First-principles data

Q: What does r²SCAN+rVV10 give for cubic CdSn in Pm-3m?
A: The atomic volume is 24.7 A^3/atom.

Task: estimate the r²SCAN+SOC result for rhombohedral NaPt2Te3 in R-3m.
Answer: atomic volume 28.2 A^3/atom

Q: What does PET-MAD-S 1.6 (machine-learned potential) give for rhombohedral Li4AgCl5 in R3m ([1-100] axis strained uniaxially by -2%)?
A: The atomic volume is 21.5 A^3/atom.

Task: estimate the DFT (PBEsol) result for orthorhombic AgInSn in Ima2.
Answer: atomic volume 22.3 A^3/atom

Task: estimate the hybrid DFT (HSE06) result for orthorhombic Ca2MnAg3Ge4 in C222.
Answer: atomic volume 20.5 A^3/atom

Q: What does HSE03 give for rhombohedral Ag5Sn in R32?
A: The atomic volume is 18.7 A^3/atom.

Task: estimate the DFT (PBEsol) result for B1 CsBr.
Answer: atomic volume 46.6 A^3/atom

Q: What does DFT (PBEsol) give for hexagonal YRuSi in P-6m2?
A: The atomic volume is 18.8 A^3/atom.

Q: What does PET-OMat-S (machine-learned potential) give for orthorhombic WNb5 in Cmmm?
A: The atomic volume is 17.9 A^3/atom.

Q: What does SevenNet-l3i5 (machine-learned potential) give for ZnLaPt2Al2 in P-3m1?
A: The atomic volume is 19.0 A^3/atom.

When CaH2 (Pnma) is measured, the volume is 12.23 Å³/atom (293 K, diffraction).
Q: What does TPSS give for cubic CaH2 in Fm-3m?
A: The atomic volume is 13.1 A^3/atom.

Q: What does revTPSS give for orthorhombic Mo2RuNi in Pmm2?
A: The atomic volume is 13.7 A^3/atom.

Experiment gives AlAsO4 (P3121) a volume of 13.63 Å³/atom (293 K, diffraction).
Task: estimate the LDA+U result for cubic AlAsO4 in F-43m.
Answer: atomic volume 19.9 A^3/atom

Q: What does MACE-MPA-0 (machine-learned potential) give for monoclinic Hf2TiMoN4 in P2/m?
A: The atomic volume is 10.9 A^3/atom.

Task: estimate the r²SCAN+D3(BJ)-ATM result for HfNb2Au9 in P-3m1.
Answer: atomic volume 17.9 A^3/atom

Task: estimate the DFT (PBEsol) result for Ti2WIn in P4/mmm.
Answer: atomic volume 17.0 A^3/atom

Q: What does DFT (r2SCAN) give for rhombohedral Au2CuSn in R3m?
A: The atomic volume is 18.9 A^3/atom.

Q: What does SevenNet-l3i5 (machine-learned potential) give for tetragonal Cs2NiBr5 in I4mm?
A: The atomic volume is 39.1 A^3/atom.

Q: What does DFT (LDA) give for rhombohedral ordered AlAs0.4P0.6 in R3m?
A: The atomic volume is 20.9 A^3/atom.

Task: estimate the MACE-MPA-0 (machine-learned potential) result for LaNiSi2 in R-3m.
Answer: atomic volume 18.2 A^3/atom

Q: What does DFT (r2SCAN) give for D022 ZrAl3?
A: The atomic volume is 17.5 A^3/atom.

Task: estimate the DFT (PBEsol) result for orthorhombic BAl2N3 in Cmc2_1.
Answer: atomic volume 8.7 A^3/atom

Q: What does r²SCAN+D3(BJ) give for triclinic TaWS4 in P1?
A: The atomic volume is 18.5 A^3/atom.

In the lab, SnS (Pnma) shows a volume of 24.31 Å³/atom (diffraction).
Q: What does CHGNet 0.3.0 (machine-learned potential) give for orthorhombic SnS in Pnma (remark: doubtful: it relaxed to a cell whose proportions differ from the given one's by over 8%)?
A: The atomic volume is 25.7 A^3/atom.